{"compound": "V24CuB35", "space_group": "Amm2", "system": "no spin", "method": "r2SCAN meta-GGA", "formation energy [eV per atom]": -0.8}
{"compound": "orthorhombic Ti3SnO", "space_group": "Cmcm, orthorhombic", "method": "r2SCAN meta-GGA", "formation energy [eV per atom]": -1.3}
{"compound": "triclinic Ti3MoTe3O2F16", "space_group": "P1, triclinic", "method": "r2SCAN+rVV10", "formation energy [eV per atom]": -2.9}
{"compound": "ε-ferric oxide", "method": "r2SCAN+U", "formation energy [eV per atom]": -1.7, "expt.": "formation enthalpy -797.9 kJ/mol (acid solution calorimetry)"}